At the PBE level, SiC₇ (space group P4̄3m, no. 215) (-1% equibiaxial strain in (001)) shows a calculated band gap of 2.5 eV.
According to LDA, Ge₂SeTe (space group Pmn2₁, no. 31) has a calculated band gap of 0.0 eV.
At the HSE06@PBE level, Nb₂O₅ (space group Pmmn, no. 59) (ε_biax = +2.25% in the (010) plane, all other strains zero) shows a calculated band gap of 4.3 eV. When unstrained Nb2O5 (phase not stated) is measured, the band gap is 3.4 eV (approximate).
At the HSE06@PBE level, MgHg₄S₅ (space group I4̄, no. 82) shows a calculated band gap of 1.1 eV.
According to PBE0, rock-salt SrSe (uniaxial strain ε = -2.4% along [001]) has a calculated band gap of 4.0 eV. In the lab, unstrained SrSe (Fm-3m) shows a band gap of 3.81 eV (single crystal, optical spectra).
According to HSE06, GaAlAs₂ (space group P4̄m2, no. 115) has a calculated band gap of 1.9 eV.
According to PBE0, ScBN₂ (space group Pna2₁, no. 33) (5 GPa) has a calculated band gap of 3.9 eV.
At the PBE level, Li₂MnF₆ (space group P3̄1c, no. 163) (uniaxial strain ε = +3% along [0001]) shows a calculated band gap of 2.5 eV.
According to PBEsol, VZrCN (space group P4/mmm, no. 123) (remark: doubtful) has a calculated band gap of 0.0 eV.
At the LDA (VWN) level, HfNi₂Si₂ (space group I4/mmm, no. 139) (3 GPa) shows a calculated band gap of 0.0 eV.
According to GW (G0W0@PBEsol), TlYS₂ (space group R3̄m, no. 166) has a calculated band gap of 2.2 eV.
According to LDA, delta-MoN (space group P63mc) (+2.25% shear strain between [0001] and [1-100]) has a calculated band gap of 0.0 eV. Measurements on unstrained MoN (P63mc) find a band gap of 0 eV (a metal, no gap).
According to GW (G0W0@PBE), SnSi₂O₆ (space group C2, no. 5) (+2.4% equibiaxial strain in (100)) has a calculated band gap of 6.1 eV.
At the LDA level, Al₃InN₄ (space group Pm3̄m, no. 221) shows a calculated band gap of 2.0 eV.
According to PBEsol, cubic Laves phase CaPd₂ (1.5 GPa) has a calculated band gap of 0.0 eV.
At the HSE06@PBE level, an isolated sheet of In₂TeSe (under an in-plane biaxial strain of -1%) shows a calculated band gap of 1.7 eV.